## ordered Al0.25Ga0.75N (No. 25)
PBE+D3(BJ) results
calculated bandgap energy: 1.39 eV
experiment: Al0.25Ga0.75N (alloy, P63mc): band gap = 3.95 eV (film, 106 nm, 300 K, spectroscopic ellipsometry)